compound & space group & system & theory & remark & result & experiment \\
\hline
V6Rh7Al16 & I4/mmm & - & PBE & - & largest atomic spin magnetic moment 1.830 μB & - \\
orthorhombic ruthenium tetraphosphide (RuP$_{4}$) & C222$_{1}$ & in the FeP$_{4}$ lattice & HSE12 & - & theoretical band gap E$_{g}$ 1.61 eV & unstrained RuP4 (r, CdP4 type, P21/c): band gap 0.38 eV (powder, 300 to 500 K, thermal gap, twice the resistivity activation energy, resistivity vs temperature) \\
triclinic SrAg$_{2}$SnS$_{3}$Se & P1 & - & PBEsol & - & reflectivity at 589 nm 29.70 %; index of refraction at 589 nm 3.277; optical constant k at λ = 589 nm 0.593; index of refraction at 193 nm 1.855; optical constant k at λ = 193 nm 1.992 & - \\
rhombohedral Ca$_{2}$LaTaO$_{6}$ & R-3 & - & HSE06 & - & lattice parameter a 5.919 Å; c-axis length 14.27 Å; density 5.706 g/cc; average nearest-neighbour interatomic distance 2.104 Å & - \\
hexagonal Hf$_{6}$CoGa$_{2}$ & P-62m & at 8 GPa & vdW-DF2 & - & theoretical band gap E$_{g}$ 0.00 eV & - \\
orthorhombic Fe$_{3}$Pt$_{4}$In & Pmmm & in the Fe$_{3}$Pt$_{4}$Al lattice & PBEsol+DMFT & - & maximum long-time d-shell magnetic moment in the paramagnetic phase 2.527 μB; largest instantaneous d-shell magnetic moment 2.756 μB & - \\
orthorhombic CSe & Pnma & at 0.5 GPa & evGW0@PBEsol & - & lowest photon energy hν with α ≥ 10 μm⁻¹ 5.379 eV; optical constant k at λ = 589 nm 0.000 & - \\
trigonal AuScSe$_{2}$ & P3m1 & in the AgScSe$_{2}$ lattice & MGGAC & - & average electron effective mass 0.80 m₀ & - \\
rhombohedral In$_{3}$Al$_{4}$P$_{4}$As$_{3}$ & R3m & at 4.5 GPa & HSE06 & - & theoretical minimum direct band gap 1.851 eV & - \\
FeCoNi5 & R3m & - & PET-OMat-S (machine-learned potential) & - & V/N 10.9 Å^3/atom & - \\
triclinic C$_{14}$H$_{22}$CuN$_{4}$ & P-1 & at 1 GPa & LDA & doubtful & average electron effective mass 4.34 m₀ & - \\
GeIF3 & Cmc21 & at 3 GPa & r²SCAN+D3(BJ) & - & V/N 18.7 Å^3/atom & - \\
tetragonal LiAgBa$_{2}$Te$_{2}$F$_{2}$ & P-4m2 & - & PET-MAD-S 1.6 (machine-learned potential) & - & elastic modulus C$_{44}$ 27.51 GPa; Poisson's ratio (Hill) 0.270; v$_{L}$ (polycrystal) 3.535 km s⁻¹; transverse elastic wave velocity in the polycrystal 1.986 km s⁻¹; Debye temperature from elastic constants 225.2 K & - \\
In3BP4 & R3m & - & PET-MAD-S 1.6 (machine-learned potential) & - & minimum optical phonon frequency ω$_{min}$ at the Γ point (imaginary modes negative) 43.98 cm-1 & - \\
tetragonal Ir$_{2}$GeSi & P4/nmm & - & LDA & - & heat of formation -0.28 eV atom⁻¹ & - \\
B-V2O5 & C2/c & - & GW (G0W0 from r²SCAN) & - & theoretical minimum direct band gap 2.526 eV & V2O5 (Pmmn): smallest direct gap 2.3 eV (powder, diffuse reflectance) \\
tetragonal La$_{2}$IrIn$_{8}$ & P4/mmm & uniaxial [110] strain of -1% & PET-MAD-S 1.6 (machine-learned potential) & - & E$_{strain}$ 0.721 meV per atom; uniaxial stress σ (positive in tension) -0.909 GPa & - \\
As2SO2 & C2 & - & LDA & - & theoretical minimum direct band gap 2.783 eV & - \\
rhombohedral rubidium dibromoiodate (RbIBr$_{2}$) & R-3m & - & HSE06 & - & theoretical band gap E$_{g}$ 3.06 eV & - \\
hexagonal IrCo$_{5}$ & P-62m & - & PBEsol & - & density of electronic states g(E) within roughly 0.2 eV on either side of the Fermi level 1.218 states/eV per atom; spin polarization near the Fermi level -8.64 %; largest atomic spin magnetic moment 1.653 μB; magnetocrystalline anisotropy energy (positive for an easy axis) 1.290 meV per atom; MCA energy density (+ easy axis, − easy plane) 18.73 MJ/m³; orbital moment m$_{orb}$ of the most strongly magnetic element 0.094 μB & - \\
rhombohedral lithium hexafluorogermanate (Li$_{2}$GeF$_{6}$) & R3 & - & PBEsol & - & heat of formation -2.74 eV atom⁻¹ & - \\
Sc3GeN2 & P63/mmc & - & SCAN+rVV10 & - & density of electronic states g(E) within roughly 0.4 eV on either side of the Fermi level 0.197 states/eV per atom & - \\
trigonal SnGe$_{3}$C$_{2}$ & P3m1 & - & MVS & - & density of electronic states g(E) within roughly 0.2 eV on either side of the Fermi level 0.129 states/eV per atom & - \\
tetragonal IrWO$_{4}$ & I4$_{1}$md & uniaxial strain ∥ [100]: +1.6%, transverse dimensions constant & CHGNet 0.3.0 (machine-learned potential) & - & E$_{strain}$ 0.418 meV per atom; uniaxial stress σ (positive in tension) 2.890 GPa & - \\